Simulation summary

We ran rev-vdW-DF2 on α-SnSe (Pnma, no. 62) (+1.5% strain along [100], no Poisson relaxation) and found that its elastic strain energy is 1.030 meV/atom and its σ (uniaxial, tension positive) is 0.827 GPa.
When Hg3Zn2S3Se2 (Cm) is calculated with Stillinger-Weber (force field), the bulk modulus K is 66 GPa.
When a sheet of Sn2GeMgO4 (+1.6% uniaxial strain along a shortest lattice vector, other dimensions held) is calculated with PBEsol (remark: doubtful), the E_vac − E_CBM is 2.19 eV.
When the lithium niobium oxide Li3NbO4 (Pnma, no. 62) is calculated with PET-OMat-S+D3(BJ) (machine-learned potential), the mean atomic volume is 11.5 Å³/atom. Experiment gives Li3NbO4 (C2/m) a volume of 9.48 Å³/atom (300 K, diffraction).
We ran GFN1-xTB (tight binding) on W3MoS4Se4 (Pmm2) (+2% biaxial strain in the (010) plane) and found that its elastic strain energy is 8.993 meV/atom and its half-trace of the in-plane stress tensor (compression negative) is 3.878 GPa.
When the calcium lanthanum vanadium oxide CaLaV3O7 (P2_1, no. 4) is calculated with PBE+U, the mean atomic volume is 14.6 Å³/atom.
When the titanium niobium germanide TiNbGe4 (Amm2, no. 38) is calculated with PBE, the near-Fermi-level density of states (DOS, window half-width ≈ 0.2 eV) is 0.562 states/eV per atom.
When cubic perovskite BaSnO3 ((111) in-plane biaxial strain of +2%) is calculated with rigid-ion Morse (force field), the mean atomic volume is 14.4 Å³/atom. Measurements on unstrained BaSnO3 (Pm-3m) find a volume of 13.87 Å³/atom (diffraction).